According to HSE06, the neutral O vacancy (site 4 of 4) in monoclinic HfZrO4 [Pc, No. 7] (24-atom supercell) has a theoretical max. energy gap near E_F of 3.291 eV and a theoretical energy separation between the highest filled and lowest empty states of 1.826 eV.

According to r²SCAN, monoclinic LiAgP2S6 [C2, No. 5] has a theoretical max. energy gap near E_F of 1.464 eV and a theoretical energy separation between the highest filled and lowest empty states of 1.464 eV.

Experimentally, undoped WMoS4 (alloy, P63/mmc) has a band gap of 1.4 eV (photoluminescence at ambient conditions). According to optB88-vdW, Sb substituting for W in hexagonal WMoS4 [P-6m2, No. 187] (site fraction 1/4) has a theoretical max. energy gap near E_F of 0.296 eV and a theoretical energy separation between the highest filled and lowest empty states of 0.000 eV.

At the GFN1-xTB (tight binding) level, the neutral S vacancy in a sheet of WSSe (36-atom supercell) shows a theoretical max. energy gap near E_F of 1.358 eV and a theoretical energy separation between the highest filled and lowest empty states of 1.358 eV.

At the WC level, trigonal MgCd5S3Se3 [P3m1, No. 156] shows a theoretical max. energy gap near E_F of 0.809 eV and a theoretical energy separation between the highest filled and lowest empty states of 0.809 eV.

In the lab, undoped Si3N4 (amorphous) shows a band gap of 5.0 eV (approximate value). At the HSE06 level, Sb substituting for Si in willemite-II Si3N4 (x_Sb = 16.7%) shows a theoretical max. energy gap near E_F of 2.551 eV and a theoretical energy separation between the highest filled and lowest empty states of 0.000 eV.

According to HSE03, AuAlC2N4 [C2/m] has a theoretical max. energy gap near E_F of 2.912 eV and a theoretical energy separation between the highest filled and lowest empty states of 2.912 eV.

At the PBE0 level, N substituting for O (site 1 of 3) in rhombohedral Mg3Zn2O5 [R-3m, No. 166] (site fraction 1/20) shows a theoretical max. energy gap near E_F of 2.766 eV, a theoretical energy separation between the highest filled and lowest empty states of 0.000 eV, a total spin moment m_s of the cell of 1 μ_B and a maximum local spin moment of 0.566 μ_B.